DFT results

| Compound | Symmetry | System | Method | Remark | Result | measured |
|---|---|---|---|---|---|---|
| CoSi$_2$ | - | (110) thin film, thickness ~8 Å, W replacing the outermost Si atoms | DFT-PBEsol | - | mean distance to the nearest neighbour 2.313 Å; height between the outermost atoms 6.100 Å; distance from a replaced site to the nearest atom of the rest of the film 2.362 Å | - |
| Ag$_4$O$_8$SSe | F222 | - | DFT-PBEsol | - | mean electron mass 0.42 electron masses | - |
| PdZn | R$\bar{3}$m | - | DFT (LDA) | - | density of states within about 0.2 eV of the Fermi level 0.372 states/eV per atom; mean Fermi velocity 8.037 10⁵ m/s | - |
| chalcopyrite CuGaS2 | I-42d | Hg substituting for Cu, 1 in 8 | PBE+D3 | - | calculated widest gap near the Fermi level 0.475 eV; calculated gap between filled and empty levels 0.000 eV | undoped CuGaS2 (I-42d): band gap = 2.4 eV |
| Li2AgPb | - | (110) film, about 9 Å thick | DFT (LDA) | - | density of states within about 0.2 eV of the Fermi level 0.389 states/eV per atom | - |
| NiSn | Pnma | (110) surface plane, 9.6 Å thick film | DFT (LDA) | doubtful: it includes the strain energy of another functional's geometry | surface energy 1.58 J/m² | - |
| thortveitite-type As$_2$Mg$_2$O$_7$ | - | (110) surface plane, 5.2 Å thick film | HSE06@PBE | - | electron affinity 4.05 eV | - |
| GeSi$_3$ | R3m | - | DFT-PBEsol | - | calculated widest gap near the Fermi level 0.424 eV; calculated gap between filled and empty levels 0.424 eV | - |
| Be2CdZnTe2Se2 | Cm | - | DFT-PBEsol | - | shear modulus (Hill average) 29.04 GPa; Young's modulus (Hill average) 74.72 GPa; highest zone-centre vibration of the computed cell 483.6 cm⁻¹; energy of mixing from Be2CdZnTe4 and Be2CdZnSe4 in the Cm structure 24.75 meV/atom | - |
| SbScSeTe$_2$ | - | substitutional Pb impurity at the Sb site (PbSb) in a sheet, 1 out of 7 | PET-OMat-S (machine-learned potential) | - | substitution energy -0.91 eV | - |
| GeHfO$_4$ | Cmmm | - | PET-MAD-S 1.6 (machine-learned potential) | - | volume 10.9 Å³ per atom | GeHfO4 (I41/a): volume = 10.34 Å³/atom (diffraction) |
| gamma-GaSe | - | 2D sheet, 3-layer | HSE06@PBE | doubtful | ionization potential 5.68 eV | GaSe (P-6m2): ionisation energy = 5.4 eV (ultraviolet photoemission in ultrahigh vacuum) |